DFT results

At the GW (G₀W₀@PBE) level, InGaN2 in P3m1 (at 6 GPa) shows a calculated direct band gap of 0.898 eV. In experiments on In0.5Ga0.5N (alloy, wurtzite, P63mc), the band gap is 1.75 eV (film, 295 K, optical absorption).
At the SCAN level, MnFePtNi in Pmmm shows a DOS near E_F (about ±0.2 eV) of 0.541 states/eV per atom, an average Fermi velocity of 4.622 10⁵ m/s, a spin polarization near the Fermi level of -31.78 % and a largest on-site spin moment of 3.824 μB.
According to PBE0@PBE, trigonal Ga₂AlN₃ in P3m1, No. 156 (P3m1 order with 17% unlike pairs) has a calculated VBM–CBM gap of 4.3 eV. When Ga2AlN3 (alloy, P63mc) is measured, the band gap is 4.09 eV (film, photoluminescence peak).
At the MACE-MPA-0 (machine-learned potential) level, tetragonal Ba₂ZrTaO₆ in P4/mmm, No. 123 shows a Voigt–Reuss–Hill shear modulus of 77.25 GPa, an E_VRH of 198.2 GPa, a C11 of 283.6 GPa, a C12 of 88.49 GPa, a C13 of 87.05 GPa and a C33 of 278.9 GPa.
According to DFT (PBEsol), tetragonal Cr₃MoO₁₂ in I4mm, No. 107 (on the lattice of W3MoO12) (remark: doubtful) has a DOS near E_F (about ±0.4 eV) of 0.275 states/eV per atom.
According to MACE-MPA-0 (machine-learned potential), ZrSnSe4 in Imma (remark: without LO-TO splitting) has a maximum zone-center phonon frequency (no LO-TO splitting) of 193 cm-1.
At the rev-vdW-DF2 level, tetragonal gold monobromide (AuBr) in P4₂/ncm, No. 138 (+1.6% biaxial strain in the (001) plane, other dimensions held) shows an energy relative to the unstrained structure of 2.200 meV atom⁻¹ and an average of the two in-plane principal stresses (tension taken as positive) of 0.738 GPa.
According to WC, Mg2Si in Fm-3m has an incompressibility of 56 GPa. Experiment gives it a bulk modulus of 55 GPa.
According to DFT (PBE), orthorhombic B₃N₂P in Imm2, No. 44 (+4.5% shear strain between [001] and [100]) has an average distance from each atom to its closest neighbor of 1.643 Å, a shortest center-to-vertex distance in the B coordination polyhedron of 1.597 Å and a d_max from B to its first coordination shell of 1.720 Å.
According to DFT (PBE), Zr4AlPb in P-6m2 has an atomic volume of 22 Å³/atom.
According to r2SCAN+D3(BJ), paraelectric LN has an atomic volume of 11 Å³/atom. Measurements on it find a volume of 10.29 Å³/atom (diffraction).
At the DFT (PBEsol) level, cubic cadmium zirconate (CdZrO₃) in Pm-3m, No. 221 shows a formation energy of -2.2 eV/atom.
According to PET-OMat-S+D3(BJ) (machine-learned potential), cubic ordered MgTe₀.₇₅Se₀.₂₅ in P-43m, No. 215 has an atomic volume of 31 Å³/atom.
According to DFT (PBE), rhombohedral bismuth scandate (BiScO₃) in R3c, No. 161 (-1% biaxial strain in the (0001) plane) has an energy relative to the unstrained structure of 2.455 meV atom⁻¹ and an average of the two in-plane principal stresses (tension taken as positive) of -2.841 GPa.
At the DFT-LDA level, TiNbGa2 in Pmmm (-2.25% biaxial strain in the (001) plane) shows a strain perpendicular to the (001) plane of 1.919 %.
According to DFT (PBE), Cs2TiCl6 in Fm-3m (at 6 GPa) (remark: without LO-TO splitting) has a maximum zone-center phonon frequency (no LO-TO splitting) of 339 cm-1.
At the DFT (PBEsol) level, tetragonal HgBa₂CuO₄ in P4/mmm, No. 123 (+3% biaxial strain in the (001) plane, other dimensions held) shows a DOS near E_F (about ±0.2 eV) of 0.099 states/eV per atom, an energy relative to the unstrained structure of 17.34 meV atom⁻¹ and an average of the two in-plane principal stresses (tension taken as positive) of 5.103 GPa.
According to DFT-LDA, LiIn7 in P-6m2 has a formation energy of -0.1 eV/atom.
According to r2SCAN meta-GGA, face-centered cubic titanium has a DOS near E_F (about ±0.2 eV) of 1.552 states/eV per atom, an average Fermi velocity of 3.519 10⁵ m/s, a Voigt–Reuss–Hill shear modulus of 39.97 GPa, an E_VRH of 107.1 GPa, a C11 of 136.9 GPa and a C12 of 99.11 GPa. Measurements on Ti (P63/mmc) find a shear modulus of 46 GPa (ultrasonic pulse-echo) and a Young's modulus of 110 GPa (annealed).
At the DFT (PBE) level, brownmillerite Sr₂In₂O₅ in Ima2, No. 46 (-1% uniaxial strain along [001]) shows a d_max from O to its first coordination shell of 2.150 Å and an average transverse strain of 0.280 %.
At the DFT (PBE) level, monoclinic RhCoIr₂ in C2/m, No. 12 (remark: not the ground state) shows a magnetic moment per atom of 0.5 μ_B/atom.
According to DFT (PBEsol), monoclinic NiAg₁₁Sn₃Sb in Pm, No. 6 (-1% biaxial strain in the (100) plane) has a DOS near E_F (about ±0.4 eV) of 0.311 states/eV per atom, an energy relative to the unstrained structure of 1.109 meV atom⁻¹ and an average of the two in-plane principal stresses (tension taken as positive) of -1.052 GPa.
At the DFT (PBEsol) level, trigonal Rb₅Au₃ in P3m1, No. 156 (remark: doubtful: it includes the strain energy of another functional's geometry) shows a formation energy of 0.0 eV/atom.
According to GW (G₀W₀@LDA), orthorhombic LiCuO in Cmme, No. 67 has a calculated VBM–CBM gap of 2.2 eV.